Simulation summary

Cs$_{2}$SnI$_{4}$Cl$_{2}$ (space group C2/m)
functional: HSE06
calculated direct band gap: 1.60 eV

SrF2 (space group P63mc)
functional: HSE06
calculated direct band gap: 8.58 eV

NbCO$_{4}$ (space group R$\bar{3}$)
functional: r²SCAN+rVV10
calculated direct band gap: 2.85 eV

half-Heusler LiMgP
functional: HSE06
calculated direct band gap: 3.29 eV

CuNiHfO$_{4}$ (space group P1)
functional: r²SCAN+U
calculated direct band gap: 1.27 eV

Sr$_{4}$Sb$_{2}$O$_{9}$ (space group P2$_{1}$/c)
functional: r2SCAN
calculated direct band gap: 2.29 eV

BiRuO$_{4}$ (space group Cmcm)
functional: HSE06
calculated direct band gap: 2.11 eV
density ρ: 8.05 g/cm^3
energy above the convex hull of competing phases: 29 meV/atom

Cd3IrO6 (space group P2/c)
functional: HSE06
calculated direct band gap: 1.65 eV

yttrium monosilicate (Y$_{2}$SiO$_{5}$) (space group P2$_{1}$/c)
functional: r²SCANh
calculated direct band gap: 6.49 eV
calculated band gap including spin-orbit coupling: 6.31 eV
density ρ: 4.78 g/cm^3
energy above the convex hull of competing phases: 12 meV/atom
lab value: Y2SiO5 (C2/c): optical gap 6.69 eV (8 K), density 4.54 g/cm³

ZnInGeN$_{3}$ (space group Cc)
functional: r2SCAN
calculated direct band gap: 1.31 eV

AuPO$_{3}$ (space group Pnna)
functional: HSE06
calculated direct band gap: 3.01 eV
calculated band gap including spin-orbit coupling: 2.89 eV

WTeSe (space group Cm)
functional: HSE06
calculated direct band gap: 1.61 eV

MgZnS$_{2}$ (space group I$\bar{4}$2d)
functional: r²SCANh
calculated direct band gap: 4.02 eV
density ρ: 3.02 g/cm^3
energy above the convex hull of competing phases: 26 meV/atom

NiAs-type MgS (space group P63/mmc)
functional: HSE06
calculated direct band gap: 4.65 eV

BaSrGe (space group Pnma)
functional: HSE06
calculated direct band gap: 0.33 eV
calculated band gap including spin-orbit coupling: 0.34 eV

K$_{8}$Ag$_{2}$WS$_{8}$ (space group C2)
functional: HSE06
calculated direct band gap: 2.03 eV
calculated band gap including spin-orbit coupling: 1.94 eV

magnesium tetraborate (MgB$_{4}$O$_{7}$) (space group Iba2)
functional: HSE06
calculated direct band gap: 7.28 eV

GeO2 (space group P41212), no spin
functional: r²SCAN+rVV10
calculated direct band gap: 4.12 eV
lab value: GeO2 (rutile, P42/mnm): band gap 4.68 eV (10 K, optical absorption)

Lu$_{2}$Pd$_{3}$S$_{6}$ (space group Im$\bar{3}$m)
functional: HSE06
calculated direct band gap: 2.54 eV

CaCuAs (space group P4/nmm)
functional: HSE06
calculated direct band gap: 0.38 eV

LuCuO$_{3}$ (space group Pnma)
functional: r²SCAN+U
calculated direct band gap: 1.22 eV

La$_{2}$Y$_{2}$MnFe$_{3}$O$_{12}$ (space group P2$_{1}$/c)
functional: HSE06
calculated direct band gap: 2.11 eV

Nb$_{2}$VS$_{4}$ (space group Pbcn)
functional: HSE06
calculated direct band gap: 0.43 eV

SrFe$_{4}$O$_{7}$ (space group P$\bar{3}$1c)
functional: r²SCANh
calculated direct band gap: 2.83 eV
density ρ: 4.60 g/cm^3
energy above the convex hull of competing phases: 11 meV/atom